DFT results

- WC-type VN [P-6m2]: SevenNet-l3i5 (machine-learned potential) mean atomic volume 8.6 Å³ per atom [observed: VN (Fm-3m): volume 8.82 Å³/atom (293 K, diffraction)]